Simulation summary

Compound  Space group  Case  lab value  Functional  Remark  Result
AlTi3C2 MAX phase  -  -  bulk modulus 165 GPa (295 K)  PET-MAD, Reuss's bound at 300 K, on a structure that the potential relaxed and DFT didn't  -  K_0 156 GPa
PbSiO3  P2/c  -  formation enthalpy -273.83 kcal/mol (alamosite)  LDA  -  formation energy per atom -2.45 eV/atom
In4Te3 (indium telluride)  Pnnm, orthorhombic  -  a = 12.756, b = 15.63, c = 4.441 Å (diffraction, on the paper's own axes)  r2SCAN0  -  unit cell dimension a 12.928 Å; b 16.294 Å; c-axis lattice parameter 4.405 Å
CsCl-type AlNi  -  -  volume 11.96 Å³/atom (diffraction)  BLYP  -  volume per atom 12.5 Å^3/atom
Pb3B3O10N  Pnma, orthorhombic  geometry: r2SCAN  -  G₀W₀@r2SCAN, plus r2SCAN's shift by spin-orbit coupling  -  calculated smallest valence-to-conduction band separation at the same k-point 5.71 eV
Ho-Ir compound HoIr  Pm-3m, cubic  -  -  HSE  in its own antiferromagnetic order; 4f moments left out  magnetic moment 0.00 Bohr magnetons per atom
rock-salt KI  -  -  bulk modulus 11.51 GPa (NaCl structure, ultrasonic)  HSEsol  -  K_0 12 GPa
altaite (PbTe)  -  -  highest zone-centre phonon 31.69 cm⁻¹ (300 K, zone-centre TO phonon)  GGA-PBEsol  without LO-TO splitting  highest Γ-point phonon frequency 45 cm^-1